Computed values

monoclinic RhZr2Te4 (C2/m, No. 12) | r2SCAN+rVV10 | reflectance (450 nm): 37 % | reflectance (550 nm): 40 % | reflectance (633 nm): 47 % | reflectance (650 nm): 48 %
monoclinic C10H4O2S2 (P2_1/c, No. 14) | r2SCAN+rVV10 | energy of formation: -0.08 eV per atom
La5CoZn2 (Pbam) | r2SCAN | mean Bader basin volume (La): 28.0 Å³ | mean Bader basin volume (Co): 27.3 Å³ | mean Bader basin volume (Zn): 31.5 Å³
tetragonal CaYNiO4 (I4mm, No. 107) | r2SCAN+U | unscreened plasma energy of free electrons: 2.11 eV | least unscreened plasma energy over polarisations: 0.84 eV | lowest plasmon: 1.90 eV | width of clear window above plasmon: 0.00 eV | sunlight absorbed by an opaque piece: 76 % | daylight through a 10 nm film: 85 %
monoclinic iron thiophosphate (C2/m, No. 12) | r2SCAN+rVV10 | shear modulus: 21.7 GPa | Young's modulus: 54.4 GPa | Poisson ratio: 0.25 | density: 3.15 g/cm³ | hydrostatic bulk modulus: 29.0 GPa | universal anisotropy index: 4.6 [experimental value: density 3.1 g/cm³ (X-ray density, X-ray diffraction), bulk modulus 61.1 GPa (low-pressure layered honeycomb phase, monoclinic, synchrotron powder XRD)]
triclinic AuPuO5 (P-1, No. 2) | r2SCAN shifted to the HSE06 gap | computed onset above band gap: 0.71 eV | onset of direct absorption at 10 per μm: 2.23 eV | direct absorption at 589 nm: 1.6 per μm | efficiency of an ideal solar cell 0.5 μm thick by direct absorption: 15.6 %
cubic MgNiIrSn (F-43m, No. 216) | r2SCAN | states at the Fermi level: 0.58 per eV per atom
Li2TlPuCl8 (Cmmm) | r2SCAN+rVV10 | magnetisation: 0.20 T
ZnIn2Ga3 (Cm) | r2SCAN | unscreened plasma energy of free electrons: 8.33 eV | least unscreened plasma energy over polarisations: 6.76 eV | lowest plasmon: 12.35 eV | plasmonic quality −ε1/ε2 at 633 nm: 1.4 | sunlight absorbed by an opaque piece: 15 % | daylight through a 10 nm film: 10 %
trigonal InGaWO6 (P-31c, No. 163) | r2SCAN | volume: 11.4 Å³ per atom
tetragonal La4AgIn (P4/mmm, No. 123) | r2SCAN | field gradient Vzz (Ag): -4.50 ×10²¹ V/m² | field gradient's asymmetry (Ag): 0.00 | field gradient Vzz (In): -6.37 ×10²¹ V/m² | field gradient's asymmetry (In): 0.00 | quadrupole coupling size (In): 119 MHz | highest NQR line (In): 19.8 MHz
triclinic K4CoP2S8 (P-1, No. 2) | r2SCAN+rVV10 | electrons per atom (filled shells, K 3p): 6.0 | band centre from the valence band top (filled shells, K 3p): -13.70 eV | electrons per atom (filled shells, Co 3d): 7.7 | band centre from the valence band top (filled shells, Co 3d): -1.51 eV | electrons per atom (filled shells, P 3p): 2.8 | electrons per atom (filled shells, S 3p): 4.8